At the DFT-r2SCAN level, the (011) surface of Ba2Pd2Cd (Immm) shows a work function Φ of 2.1 eV.
At the DFT-r2SCAN level, WB2P4 (P63mc) shows a density of 5.72 g/cm³, an energy relative to competing phases of 25 meV atom⁻¹, an atomisation energy per atom of 5.27 eV per atom and a DOS(EF) of 0.03 per eV per atom.
According to PBE (216 sites) and PyCCE, the neutral OV center in 3C-SiC with 1.13% ¹³C and 0.5% ²⁹Si under (−1, −1, 0)% strain has a mean number of nuclear memory spins per centre of 0.195, a T2,Ramsey of 4.38 µs and a Hahn-echo coherence time T2 of 2.74 ms.
As measured, PtP2 (Pa-3) has a density of 9.238 g/cm³ (300 K). According to DFT-r2SCAN, PtP2 (Pnnm) has a density of 8.87 g/cm³ and an atomisation energy per atom of 4.90 eV per atom.
According to r²SCAN+rVV10, AgScSe2 (R-3m) has a magnetization M of 0.0 μB/atom.
According to RPBE, the (101) surface of ErTcSi (Pnma) has a RPBE ΔE_ads(*N) of -1.66 eV.
According to DFT-r2SCAN, CsLiWO4 (P21/c) has a calculated smallest direct gap of 5.60 eV.
Experiment gives IrGa3 (P42/mnm) a formation enthalpy of -0.427 eV/atom (298 K, direct synthesis calorimetry). At the DFT-r2SCAN level, IrGa3 (Cmcm) shows an enthalpy of formation of -0.3 eV per atom.